Computed values

GGA-PBE run on B3 aluminium antimonide, under biaxial strain of +1.5% in the (110) plane finished: volume = 30.8 Å³ per atom; vs expt.: unstrained AlSb (F-43m): volume 28.86 Å³/atom (diffraction)
r²SCAN run on trigonal CdHg₃Se₆Zn₂ (No. 156) finished: volume = 27.2 Å³ per atom